First-principles data

Compound	Space group	Case	Method	Remark	Result	lab value
LiIn	Fd-3m	-	PBEsol+SOC	-	cell volume per atom 19 Å³ per atom	volume 19.53 Å³/atom (diffraction)
GeCSi4N8	R3m	-	PET-OMAD-S (machine-learned potential)	-	E_form -0.5 eV/atom	-
MnGeO3	R3c	-	DFT (PBEsol)	not the ground state	total magnetic moment per atom 1.0 Bohr magnetons per atom	-
CuInW2O8	C2/c	-1.2% biaxial strain in the (100) plane	PET-OMAD-S (machine-learned potential)	-	strain energy Es 2.010 meV atom⁻¹; mean in-plane stress (negative in compression) -2.372 GPa	-
zinc-blende AlP	F-43m	+3% uniaxial strain along [001]	MACE-MPA-0+D3(BJ) (machine-learned potential)	-	strain energy Es 4.138 meV atom⁻¹; σ_uniaxial (tensile > 0) 2.309 GPa	-
Na3Ag3O2I2	P-4m2	-1% biaxial strain in the (001) plane	DFT (PBEsol)	-	cell volume per atom 19 Å³ per atom	-
fcc Pd	-	-	RPBE	-	bulk modulus B0 148 GPa	bulk modulus 180.8 GPa (298 K, isothermal)
GaGe2InTe5	P3m1	-	rev-vdW-DF2	-	cell volume per atom 28 Å³ per atom	-
SrLa4HgSe8	I-4	-	PET-MAD-S 1.6 (machine-learned potential)	-	E_form -2.0 eV/atom	-
TaAs	P63mc	-	SevenNet-l3i5 (machine-learned potential)	-	bulk modulus B0 161 GPa	-
SrSnTi2O6	Fm-3m	-	DFT (PBE)	-	E_form -2.6 eV/atom	-
Al4SbP3	P-43m	-	DFT (PBE)	-	wavenumber of the lowest-lying optical phonon at the Brillouin zone centre (negative if imaginary) 101.5 cm⁻¹	-